DFT results

Crystal, Space group, System, Method, Remark, Result, measured
SiSe2, P-3m1, "-3% uniaxial strain along [11-20], other dimensions held", SCAN0, -, calculated smallest direct gap 2.848 eV, -
Ni12AlP3, P4/mmm, +0.8% biaxial strain in the (100) plane, r²SCAN, -, "density of states within about 0.4 eV of the Fermi level 0.744 states/eV per atom; energy relative to the unstrained cell 1.233 meV/atom; mean in-plane stress, positive in tension 2.265 GPa", -
Pt6MnCr, P4/mmm, -1% biaxial strain in the (110) plane, PBEsol, -, "density of states within about 0.2 eV of the Fermi level 1.105 states/eV per atom; spin polarisation near the Fermi level 50.54 %; largest spin moment on one atom 3.693 μB; mean in-plane stress, positive in tension -4.301 GPa", -
CdPt2Sc, P4/mmm, -, PBEsol, -, density of states within about 0.2 eV of the Fermi level 0.280 states/eV per atom; mean Fermi velocity 7.662 10⁵ m/s, -
HgS, P3m1, -, r²SCAN, -, volume 26.1 Å³ per atom, HgS (F-43m): volume = 25.05 Å³/atom (diffraction)
Al3Cu3Ag, I4mm, -, MS1, -, density of states within about 0.2 eV of the Fermi level 0.203 states/eV per atom, -
Al5Ir2NiCo2, P1, P1 order, HSEsol, doubtful: it includes the strain energy of another functional's geometry, energy relative to the Cm order 72.68 meV/atom, -
Sc2BC2, I4/mmm, +1.5% biaxial strain in the (001) plane, PBEsol, -, strain normal to the (001) plane -0.249 %, -
InPt5Co4, P4/mmm, -, HSE06, -, density of states within about 0.2 eV of the Fermi level 0.314 states/eV per atom; spin polarisation near the Fermi level -29.12 %; largest spin moment on one atom 2.408 μB, -
La3In2Ga, P-3m1, +0.8% biaxial strain in the (11-20) plane, HSE06, -, "density of states within about 0.2 eV of the Fermi level 0.342 states/eV per atom; energy relative to the unstrained cell 1.271 meV/atom; mean in-plane stress, positive in tension 0.871 GPa", -
Al3Cu2NiZrSc2, Amm2, +0.75% biaxial strain in the (100) plane, HSE06, -, volume 16.4 Å³ per atom, -
Zn3CoTi4, P4/mmm, -, r²SCAN+rVV10, -, volume 14.5 Å³ per atom, -
V3Co4Ge4, Immm, -, r²SCAN, -, formation energy -0.11 eV per atom, -
MnGa, I-4m2, -, PBEsol, not the ground state, calculated band gap 0.00 eV, -
ordered ZnS0.5Se0.25Te0.25, Pm, "-2.4% biaxial strain in the (001) plane, other dimensions held", HISS, -, calculated smallest direct gap 2.075 eV, -
NbCu3Se3Te, R3m, -, TASK, -, median energy of the optical transitions 4.694 eV, -
IrCuNi, Imma, at 4.5 GPa, HSE06, -, density of states within about 0.2 eV of the Fermi level 0.365 states/eV per atom; spin polarisation near the Fermi level -39.58 %; largest spin moment on one atom 0.969 μB, -
CdKN3O6, R3, -, PBEsol, -, lattice constant a 7.600 Å; lattice constant c 9.048 Å; density 3.187 g/cm³; mean distance to the nearest neighbour 1.513 Å, "a = 7.589 Å (295 K, X-ray powder diffraction)"
W2CoCuAl4, R-3m, -, PBEsol, -, volume 13.7 Å³ per atom, -
Cr2Co3Cu, P4/mmm, -, PBEsol, -, magnetic moment 0.08 μB per atom, -
AlAg2BO4, I-4, -, TPSS, doubtful: it includes the strain energy of another functional's geometry, formation energy -1.70 eV per atom, -
Au2CdSiS3Te, Cm, -, r²SCAN, doubtful: it includes the strain energy of another functional's geometry, formation energy -0.31 eV per atom, -
Al4Cu3La2Mg, P-4m2, -3.6% biaxial strain in the (100) plane, PBEsol, -, "density of states within about 0.2 eV of the Fermi level 0.634 states/eV per atom; energy relative to the unstrained cell 21.05 meV/atom; mean in-plane stress, positive in tension -5.613 GPa", -
ordered Ga0.25Al0.75N, P-43m, -, GLLB-SC, -, electron effective mass 0.30 electron masses, -
ordered GeS0.25Se0.75, Pm, +1% uniaxial strain along [010], GW (G₀W₀@PBE), -, calculated smallest direct gap 1.342 eV, -
AgRb2AsF6, Fm-3m, -, PBEsol, -, volume 17.3 Å³ per atom, -
BeMg3SeTe3, Amm2, -, HSE12s, -, calculated smallest direct gap 2.930 eV, -
HfPr2N2S2, I4/mmm, -, TASK, -, density of states within about 0.2 eV of the Fermi level 1.661 states/eV per atom; spin polarisation near the Fermi level 100 %; largest spin moment on one atom 1.901 μB, -
ordered Mg0.25Zn0.75Se, P3m1, -, PET-OMat-S (machine-learned potential), -, elastic constant C44 19.65 GPa; Poisson's ratio (Hill average) 0.304; longitudinal speed of sound in a polycrystal 4.283 km/s; transverse speed of sound in a polycrystal 2.271 km/s; elastic Debye temperature 260.3 K, -
β-NaFeO2-type MgSiN2, -, at 6 GPa, HSE06, -, onset of strong absorption (10 per μm) 6.957 eV; reflectance at 589 nm 10.37 %; refractive index at 589 nm 1.950; extinction coefficient at 589 nm 0.000; refractive index at 193 nm 2.443; extinction coefficient at 193 nm 0.010, -
ordered Mg0.25Zn0.75Po, P-43m, -, LAK, -, calculated band gap 0.32 eV, -
MoP2, C2/m, -, r²SCAN, -, density 5.970 g/cm³; mean distance to the nearest neighbour 2.391 Å; lattice constant a 8.478 Å; lattice constant b 3.170 Å; lattice constant c 7.491 Å; β of the conventional cell 119.2 °, "c = 7.472 Å (X-ray diffraction, on the paper's own axes)"